Computed values

Compound; Symmetry; System; lab value; Method; Result
Ba2GaO3; P-1; -; -; DFT (r2SCAN); calculated direct band gap 2.36 eV
FeReF7; C2/c; -; -; HSE06+D3; "calculated direct band gap 0.97 eV; mass density 4.36 g/cc"
CaBe3O4; P-62c; -; -; hybrid DFT (HSE06); calculated direct band gap 5.47 eV
ZnAl4As4Se; R3m; -; -; hybrid DFT (HSE06); calculated direct band gap 2.53 eV
bismuth tetroxide; C2/c; -; optical gap = 2.0 eV (monoclinic, powder, UV-Vis diffuse reflectance); hybrid DFT (HSE06); calculated direct band gap 2.40 eV
rock-salt yttrium mononitride; Fm-3m; -; smallest direct gap = 1.45 eV (powder, optical absorption edge); hybrid DFT (HSE06); calculated direct band gap 1.56 eV
Y2ZrGeSe6; R3; no spin; -; r2SCAN+rVV10; calculated direct band gap 1.35 eV
aluminium oxyiodide; Pca21; -; -; hybrid DFT (HSE06); calculated direct band gap 2.80 eV
Be2PN3; Cmc21; -; -; hybrid DFT (HSE06); calculated direct band gap 6.48 eV
BaFe12O19; P63mc; -; BaFe12O19 (magnetoplumbite, P63/mmc): density = 5.3 g/cm³ (powder); hybrid DFT (HSE06); "calculated direct band gap 3.12 eV; mass density 5.29 g/cc; energy above the convex hull of competing phases 2 meV atom⁻¹"
antifluorite potassium monoxide; -; -; -; DFT (r2SCAN); calculated direct band gap 2.76 eV
KBaSbO4; P4/nmm; -; -; hybrid DFT (HSE06); "calculated direct band gap 3.88 eV; calculated electronic band gap Eg with SOC included 3.66 eV"